DFT results

compound & symmetry & case & theory & result & measured \\
\hline
Hf5ZrN6 & P-6m2 & -3% biaxial strain in the (0001) plane & rev-vdW-DF2 & electronic density of states near the Fermi level (within about 0.4 eV) 0.282 states/eV per atom & - \\
C15 LaNi2 & Fd-3m & -3% biaxial strain in the (001) plane & PBE & V/N 16.3 Å³ per atom & unstrained LaNi2 (Fd-3m): volume = 16.80 Å³/atom (diffraction) \\